DFT results

S2SeY2 (C2, #5) was studied in HSE06, where its E_f equals -2.27 eV atom⁻¹. Within revTPSS, Al3As4Ga4Sb3 (Imm2, #44) is found to have a harmonic average of the effective mass of holes over crystal directions of 0.123 mₑ. Within PBEsol, CaS5Sr4 (I4/mmm, #139) (remark: doubtful) is found to have an electron effective mass m* of 0.40 mₑ. O8U3 (Cmmm, #65) (C222 before optimization) was studied in BEEF-vdW (remark: doubtful), where its calculated electronic band gap equals 0.00 eV. When O8U3 (Amm2) is measured, the band gap is 1.89 eV (film, UV-vis spectroscopy). Within LDA, Ru4V5W (P4/mmm, #123) (remark: doubtful: it includes the strain energy of another functional's geometry) is found to have an E_f of -0.18 eV atom⁻¹. Within r2SCAN, Ge6NbV2 (C222, #21) (-2.25% (010) biaxial strain) is found to have a N(E) within ~0.2 eV of EF of 0.488 states/eV per atom, a strain energy per atom of 19.11 meV/atom and an average of the two in-plane principal stresses (tension taken as positive) of -9.127 GPa. BiFNiPb (P4/nmm, #129) ([001] axis strained uniaxially by +1.5%) was studied in OFR2 (remark: doubtful: the k-mesh, or the interpolation on it, may be too coarse), where its N(E) within ~0.2 eV of EF equals 0.620 states/eV per atom. Within rev-vdW-DF2, Nb3Se8Ti (P-3m1, #164) is found to have an E_f of -0.92 eV atom⁻¹. Within r2SCAN, mawsonite (Cu6Fe2S8Sn) (+1.5% (001) biaxial strain) (remark: not the ground state) is found to have a magnetization M of 0.43 μB/atom. BiMgPSn (I2_12_12_1, #24) was studied in HSE06, where its E_f equals -0.17 eV atom⁻¹. CdCu4S5 (I-4, #82) was studied in BEEF-vdW, where its N(E) within ~0.2 eV of EF equals 0.809 states/eV per atom. PuO2 (I41/amd) was studied in HSE06 (remark: doubtful), where its calculated electronic band gap equals 2.36 eV. Experimentally, PuO2 (Fm-3m) has a band gap of 2.8 eV (film, 295 K, optical absorption).